Compound  Symmetry  System  Method  Remark  Result  expt.
Mg2NiAg(110)  Fm-3m  8.9 Å film  HLE17  -  vacuum work function 4.24 eV  -
Ge2Sb2Se5  P-3m1  sheet, 1 layer  HSE06@PBE  -  electron affinity χ 4.51 eV  -
InAl3As2Sb2  R3m  (11-20) surface, 4.3 Å film  r2SCAN  -  surface energy 0.52 J/m2  -
CrRu3  P63/mmc  -  HSE06  -  calculated energy band gap 0.00 eV  -
GaSiGe2C3N  Pm  -  RPA@r2SCAN  -  enthalpy of mixing ΔH_mix from the Pm end members GaSi3C3N and GaGe3C3N 18.25 meV/atom  -
Ag2CdSnSe4  Pm  -  HSE06  -  calculated E_LUMO − E_HOMO 0.024 eV  -
Hf2Ti3N4  P-3m1  Mn substituting for Ti (3-fold site), 1 in 12  r2SCAN  doubtful  net spin magnetic moment per cell 1.808 Bohr magnetons  -
Cs2GeSe4  P-1  neutral Cs-site vacancy (site 2 of 2), 28-atom cell  HSE06  -  calculated maximum gap around the Fermi energy 2.511 eV; calculated E_LUMO − E_HOMO 0.000 eV  -
Mn2As2O7  C2/m  -  HSE12  not the ground state  calculated energy band gap 3.51 eV  -
AgSn  I4/m  -  r2SCAN  -  volume per atom 22.5 Å3/atom  -
L21 CeCu2In  -  neutral Cu antisite on the Ce site, 32-atom cell, from the pure elements  SevenNet-0 (machine-learned potential)  -  defect formation energy 1.83 eV  -
ScPd9Ag2  P4/mmm  neutral Ag-site vacancy, 24-atom cell, from the pure elements  PET-OMat-S (machine-learned potential)  -  defect formation energy 1.37 eV  -
TaMoS3Te  P2/m  -  r2SCAN+rVV10  -  unit-cell parameter a 5.798 Å; unit cell dimension b 3.218 Å; length of lattice vector c 13.14 Å; crystal density 6.800 g cm⁻³; avg. NN distance rNN 2.472 Å; angle between the a and c axes of the conventional cell 94.16 degrees  -
CaHfPd6  P4/mmm  Na substitutional on Ca, 1 in 4  HSE06  -  energy of substitution 2.14 eV  -
WPd3Cu2  P4/mmm  (110) surface, 7.8 Å film  HSE06  doubtful: it includes the strain energy of another functional's geometry  surface energy 1.84 J/m2  -
MgVCo2(110)  P4/mmm  4.0 Å film  PBEsol+DMFT  -  largest persistent d-electron local moment in the paramagnet 0.336 Bohr magnetons; largest instantaneous d-shell moment m_inst 1.986 Bohr magnetons; mass enhancement m*/m 1.524  -
BaSrMn2O5  P4/mmm  neutral O-site vacancy (site 1 of 2), 36-atom cell  HSE06  not the ground state  average DOS within approximately ±0.4 eV of the Fermi level 0.056 states/eV per atom; spin polarisation near the Fermi level 80.87 %; net spin magnetic moment per cell 32 Bohr magnetons; largest atomic spin magnetic moment 3.654 Bohr magnetons  -
MgPt3O8  R-3m  isolated sheet, 2 layers  r2SCAN+D3(BJ)  -  cleavage energy 0.48 J/m2  -
Ta2VFe  P4/mmm  -  PBEsol  -  volume per atom 14.5 Å3/atom  -
HfNiAl5  P4/mmm  Zr substitutional on Hf, 1 in 4  PBEsol  -  energy of substitution -0.40 eV  -
CdIn2SeTe3  P1  neutral In vacancy (site 1 of 2), 35-atom cell, from the pure elements  PBEsol  -  defect formation energy 2.71 eV  -
Co4Ni4CuRu5  Pm  -  HSE06  doubtful: it includes the strain energy of another functional's geometry  enthalpy of mixing ΔH_mix from the R3m end members Co2Ni2Cu3 and Co2Ni2Ru3 19.76 meV/atom  -
Ag2HgSiS3Se(010)  Cm  11.8 Å film  SCAN+rVV10  -  ionization energy 6.10 eV  -
Ta2Ir2AlSb  I-42d  (110) surface, 6.4 Å film  HSEsol  -  calculated energy band gap 0.00 eV  -
cubic BaZrO3  Pm-3m  Pd substituting for Zr, 1 in 8  LDA  doubtful: it includes the strain energy of another functional's geometry  energy of substitution 9.27 eV  -
LaZnSi  P63/mmc  (11-20) surface, 8.3 Å film  r2SCAN  -  avg. NN distance rNN 2.643 Å; slab thickness between the outermost nuclei 6.250 Å; shortest interatomic contact 2.373 Å  -
Cs2AgBiCl6  I4/m  -  PET-OMAD-S (machine-learned potential)  without LO-TO splitting  maximum zone-center phonon frequency (no LO-TO splitting) 272 1/cm  Cs2AgBiCl6 (Fm-3m): highest zone-centre phonon = 280 cm⁻¹ (single crystal, Raman spectroscopy at 532 nm)
LaSc2Ga2(100)  I4/mmm  4.4 Å film  r2SCAN  -  average DOS within approximately ±0.2 eV of the Fermi level 1.123 states/eV per atom  -
Zn3AsBr2I  Pm  neutral Br antisite on the As site, 28-atom cell, from the pure elements  PBEsol  -  defect formation energy 0.95 eV  -
VPd5  Cmmm  -  PBEsol  -  average DOS within approximately ±0.2 eV of the Fermi level 1.036 states/eV per atom; spin polarisation near the Fermi level 25.53 %; Hill shear modulus 80.34 GPa; VRH Young's modulus 213.7 GPa; largest atomic spin magnetic moment 0.567 Bohr magnetons; Poisson's ratio (Voigt–Reuss–Hill average) 0.330  -
CuAsO4  I41md  (110) surface, 9.0 Å film  PBEsol+U  doubtful: it includes the strain energy of another functional's geometry  surface energy 0.37 J/m2  -
2H-TaS2  -  Cd substitutional on Ta, 1 in 8  rev-vdW-DF2  doubtful: it includes the strain energy of another functional's geometry  energy of substitution 4.25 eV  -